With HSE06@PBE, we obtain for a (110) thin film of InP (about 8 Å thick, with As for the outermost P) an electron affinity of 3.56 eV.
Calculations on a sheet of Sc2SeTe2 in R-3m (1 layer) with rev-vdW-DF2 yield an electron affinity of 5.10 eV.
With DFT (LDA), we obtain for the (11-20) surface of HfOTe in P3m1 (8.8 Å film) an electron affinity of 4.71 eV.
With DFT-PBEsol, we obtain for the (11-20) surface of InGaAsSb in P3m1 (4.3 Å film) an electron affinity of 3.83 eV.
With PBE+D3(BJ), we obtain for a 2D form of Ga2SeS in R3m (4 layers) (remark: doubtful) an electron affinity of 4.73 eV.
With DFT (LDA), we obtain for a (110) thin film of SiS2 (about 10 Å thick, with Te for the outermost S) an electron affinity of 4.06 eV.
With DFT-PBEsol, we obtain for the (1 1 1) cuprite Cu2O surface (7.3 Å film) an electron affinity of 4.26 eV. Experimentally, Cu2O (cuprite, Pn-3m) has an electron affinity of 3.2 eV.
With DFT-PBE, we obtain for the (1 0 0) InGaAlSb3 surface in Imm2 (11.1 Å film) an electron affinity of 4.06 eV.